Simulation summary

Compound  Space group  Case  Functional  Remark  Result  expt.
YPd2In  P63/mmc  at 9 GPa  SCAN  -  density of states within about 0.2 eV of the Fermi level 0.549 states/eV per atom  -
V3TiC4  Pm-3m  -  r2SCAN-L  -  volume 9.3 Å³/atom  -
AlWTaTi  P4mm  -  PET-OMat-S (machine-learned potential)  -  shear modulus (Hill average) 80.68 GPa; Young's modulus (Hill average) 208.3 GPa; elastic constant C11 263.1 GPa; elastic constant C12 135.0 GPa; elastic constant C13 117.7 GPa; elastic constant C33 233.7 GPa  -
WGe2  I4/mmm  under uniaxial strain of +0.75% in the [100] direction  DFT (PBEsol)  -  density of states within about 0.2 eV of the Fermi level 0.283 states/eV per atom; mean Fermi velocity 4.553 10⁵ m/s; energy relative to the unstrained cell 0.723 meV/atom; uniaxial stress, positive in tension 2.113 GPa  -
Zr2Hf  P6/mmm  -  vdW-DF3-opt2  without LO-TO splitting  highest zone-center phonon 164 cm-1  -
ZrMo2CN2  I4mm  on the lattice of ZrNb2CN2  r2SCAN+SOC  -  density of states within about 0.2 eV of the Fermi level 0.442 states/eV per atom  -
Al2ZnSeS3  Cm  -  HSE06 hybrid DFT  doubtful: it includes the strain energy of another functional's geometry  energy of mixing from ZnAl2Se4 and ZnAl2S4 in the P-42m structure 4.664 meV/atom  -
Sc3C  R-3m  -  HSE06 hybrid DFT  -  density of states within about 0.2 eV of the Fermi level 0.886 states/eV per atom; mean Fermi velocity 2.154 10⁵ m/s  -
LaRhSi  P4/nmm  -  PET-OMat-S (machine-learned potential)  -  bulk modulus 63 GPa  -
Zn3CdS3Se  R3m  applied [0001]–[11-20] shear of +3%  HSE06 hybrid DFT  -  lowest optical phonon at the zone centre (negative if imaginary) 42.99 cm⁻¹  -
Ga4PSb3  P3m1  -  r2SCAN meta-GGA  -  density of states within about 0.2 eV of the Fermi level 0.035 states/eV per atom  -
VO  P4/nmm  applied [100]–[001] shear of +2.25%  HSEsol  -  computed band gap 0.00 eV  -
1T-HfTe2  P-3m1  -  DFT-LDA  -  volume 27.6 Å³/atom  -
orthorhombic tridymite (SiO2)  C222_1  under biaxial strain of -1% in the (001) plane  HSE06 hybrid DFT  -  volume 15.2 Å³/atom  unstrained SiO2 (C2221): volume = 15.08 Å³/atom (diffraction)
PtN2O2  R-3m  under biaxial strain of +3% in the (0001) plane  HSE06+D3  doubtful: two programs disagree under rev-vdW-DF2  lattice constant c 23.97 Å  -
SnCu2ZnTe3Se  Cm  -  DFT (PBEsol)  -  computed band gap 0.00 eV  -
V4W3Ta2  P-3m1  -  r2SCAN meta-GGA  -  density of states within about 0.2 eV of the Fermi level 1.086 states/eV per atom  -
Fe2BaSe4  I4/m  -  r2SCAN meta-GGA  not the ground state  formation energy -0.88 eV/atom  -
CdHg5Te6  P3m1  +0.8% uniaxial strain along [0001]  r2SCAN meta-GGA  -  volume 35.6 Å³/atom  -
Ag2IrCuAl2  F222  -  r2SCAN+SOC  doubtful: this method may have relaxed the cell to another structure than the given one  volume 17.5 Å³/atom  -
B19 PtMo  -  applied [010]–[001] shear of +3.6%  r2SCAN meta-GGA  -  density of states within about 0.2 eV of the Fermi level 0.654 states/eV per atom; mean Fermi velocity 4.026 10⁵ m/s; energy relative to the unstrained cell 8.248 meV/atom; shear stress 4.759 GPa  -
Mg2AsPSe6  R3  -  r2SCAN+D3(BJ)  -  formation energy -0.67 eV/atom  -
Mg2Cd2STe3  Cm  at 0.5 GPa  r2SCAN meta-GGA  -  lowest optical phonon at the zone centre (negative if imaginary) 33.30 cm⁻¹; mean electronic relative permittivity 5.769; long-wavelength refractive index (mean over directions) 2.402  -
ZnCaGe2  R-3m  -  PET-OMAD-S (machine-learned potential)  -  lowest optical phonon at the zone centre (negative if imaginary) 61.00 cm⁻¹  -
PtSO4  I-4  -  WC  doubtful: it includes the strain energy of another functional's geometry  formation energy -0.82 eV/atom  -
Ta2SrBaN2Se4  I4mm  -  DFT-LDA  doubtful: it includes the strain energy of another functional's geometry  formation energy -1.15 eV/atom  -
MoYN3  Pmc2_1  -  HSE06 hybrid DFT  -  lattice constant a 3.524 Å; lattice constant b 5.932 Å; lattice constant c 6.157 Å; density 5.854 g/cm³; mean distance to the nearest neighbour 1.918 Å  -
ZrSr6O8  Fm-3m  pressure: 2 GPa  DFT (PBEsol)  -  volume 16.8 Å³/atom  -
CdZn4SeTe4  Imm2  -  MACE-MPA-0 (machine-learned potential)  -  lowest optical phonon at the zone centre (negative if imaginary) 39.25 cm⁻¹  -
Ca2SrBaSb2O  I4mm  (001) biaxial strain, ε_∥ = -3.6%, ε_⊥ = 0  PBEsol0  -  lowest optical phonon at the zone centre (negative if imaginary) 67.85 cm⁻¹  -
SnZrO4  P2_1/c  -  rVV10  -  computed band gap 2.64 eV  -
AlGa2InSb4  I-4  -  PET-OMat-S (machine-learned potential)  -  lowest optical phonon at the zone centre (negative if imaginary) 49.89 cm⁻¹; mean lattice thermal conductivity at 300 K 12.49 W/(m K); lattice thermal conductivity across the c axis at 300 K 13.08 W/(m K); lattice thermal conductivity along the c axis at 300 K 11.30 W/(m K); mean lattice thermal conductivity at 300 K with a single isotope of each element 12.58 W/(m K)  -